DFT results

AgPb₃ (space group I4/mmm, No. 139), (100) in-plane biaxial strain of +1.5% / DFT (PBEsol) / atomic volume 26.6 Å^3/atom
ordered In₀.₅Ga₀.₅P (space group P3m1, No. 156), +2% axial strain in the [0001] direction / DFT (r2SCAN) / strain energy E_s 4.354 meV/atom / uniaxial stress (tension positive) 3.030 GPa
platinum monogermanide (space group R3̄m, No. 166), at the lattice parameters of SnGe / DFT (LDA) / mean NN distance 2.392 Å / ⟨d⟩ from the Pt site to its 4 NNs 2.553 Å
aluminium arsenide, +2.4% axial strain in the [001] direction / CHGNet 0.3.0 (machine-learned potential) / atomic volume 23.6 Å^3/atom [experimental value: unstrained AlAs (F-43m): volume = 22.67 Å³/atom (diffraction)]
Fe₅Ni (space group Cmmm, No. 65), (001) in-plane biaxial strain of +1.5% / optB88-vdW / average DOS within approximately ±0.2 eV of the Fermi level 0.928 states/eV per atom / spin polarisation in the vicinity of the Fermi level -54.75 % / maximum atom-resolved spin moment 2.610 Bohr magnetons
Al₃P₂As (space group P3m1, No. 156), under biaxial strain of -2.4% in the (0001) plane, other dimensions fixed / MACE-MPA-0 (machine-learned potential) / strain energy E_s 17.91 meV/atom / mean in-plane normal stress in the tension-positive convention -5.828 GPa
NbW₃Se₈ (space group P6̄m2, No. 187), (0001) in-plane biaxial strain of +2% / LAK / computed band gap 0.00 eV
Al₃NPSb (space group Cm, No. 8), +1.5% axial strain in the [100] direction / DFT (r2SCAN) / distance from P to its farthest first-shell neighbor 2.427 Å / mean strain normal to the load axis -0.473 %
CdSnO₂ (space group P4mm, No. 99) / TASK / conduction-band effective mass 0.38 m0
Sc₃V₃Tl₂C₂ (space group P4̄m2, No. 115) / DFT (PBEsol) / total magnetic moment per atom 0.28 μB per atom
Y2NBr3 (space group Ibam), at 4.5 GPa / DFT (r2SCAN) / conduction-band effective mass 1.04 m0
ordered InP₀.₄As₀.₄Sb₀.₂ (space group Imm2, No. 44), (001) in-plane biaxial strain of +1.5% / DFT (PBE) / lattice parameter along the a axis 4.438 Å / b 22.25 Å / length of lattice vector c 6.065 Å / calculated density 5.033 g cm⁻³ / mean NN distance 2.648 Å / shortest P–neighbor distance in the first coordination shell 2.594 Å
boron subphosphide (space group R3̄m, No. 166) / GLLB-SC / harmonic mean of the directional hole effective masses 0.609 m0
SnMgSTe (space group R3m, No. 160) / GW (G0W0 from PBE) / computed band gap 0.46 eV
ordered K₀.₅Na₀.₅HTe (space group Pm, No. 6) / WC / atomic volume 26.1 Å^3/atom
NiAgCu₂ (space group R3̄m, No. 166) / EAM (force field) / lowest zone-centre optic mode frequency (negative when imaginary) 52.41 cm^-1
strontium titanium trioxide (space group R3m, No. 160) / LAK (remark: doubtful) / computed smallest valence-to-conduction band gap at the same k-point 2.828 eV [experimental value: SrTiO3 (cubic perovskite, Pm-3m): smallest direct gap = 3.75 eV]
TiSiC2 (space group P3m1), P3m1 order with 38% unlike pairs / revPBE / conduction-band effective mass 1.06 m0
AuSbTe₂ (space group R3m, No. 160) / DFT (PBE) / atomic volume 27.8 Å^3/atom
Sc₂InN₃ (space group C2/m, No. 12) / DFT (PBE) / shortest In–neighbor distance in the first coordination shell 2.310 Å / distance from In to its farthest first-shell neighbor 2.343 Å
Au₃Zn (space group Pm3̄m, No. 221) / DFT (PBEsol) / heat of formation -0.13 eV/atom
Mg₂HfGeO₆ (space group R3, No. 146), (0001) in-plane biaxial strain of +1.5% / DFT (PBE) / computed band gap 3.52 eV
MoSnS₃Se (space group P3m1, No. 156), at the lattice parameters of MoReS₃Se / PBE+D3(BJ) / average DOS within approximately ±0.4 eV of the Fermi level 0.275 states/eV per atom
Mg2CdZn2O5 (space group R3m), R3m order with 20% unlike pairs / DFT (PBE) / atomic volume 13.2 Å^3/atom
ordered Hf₀.₅Zr₀.₅O₂ (space group P4̄m2, No. 115), +1% axial strain in the [110] direction / vdW-DF2 / strain energy E_s 1.369 meV/atom / uniaxial stress (tension positive) 3.606 GPa
CsBrF (space group I4/mmm, No. 139) / PET-MAD-S 1.6+D3(BJ) (machine-learned potential) / atomic volume 30.4 Å^3/atom
ordered Cd₀.₈Zn₀.₂O (space group R3̄m, No. 166), (0001) in-plane biaxial strain of +1.6% / DFT (PBE) (remark: doubtful) / average DOS within approximately ±0.2 eV of the Fermi level 0.029 states/eV per atom
ordered Ge₀.₅Si₀.₅ZrO₄ (space group Cmmm, No. 65), Cmm2 ordering, 80% unlike pairs / MACE-MPA-0 (machine-learned potential) / atomic volume 11.0 Å^3/atom
PtCoSi2 (space group P21/m) / DFT (LDA) / average DOS within approximately ±0.2 eV of the Fermi level 0.214 states/eV per atom
ordered PdTe₀.₅Se₀.₅S (space group Pc, No. 7), +1.2% axial strain in the [001] direction / DFT (r2SCAN) / lattice parameter along the a axis 5.705 Å / b 5.846 Å / calculated density 5.726 g cm⁻³ / mean NN distance 2.336 Å / shortest S–neighbor distance in the first coordination shell 2.263 Å / distance from S to its farthest first-shell neighbor 2.428 Å
TaPbSe₂ (space group P6̄m2, No. 187), [0001]–[11̄00] shear strain: +2.25% / PET-MAD-S 1.6 (machine-learned potential) / strain energy E_s 0.173 meV/atom / shear stress 0.112 GPa
Ba₃ZrTi₂O₉ (space group P4/mmm, No. 123), (001) in-plane biaxial strain of +1% / PET-MAD-S 1.6 (machine-learned potential) / atomic volume 13.7 Å^3/atom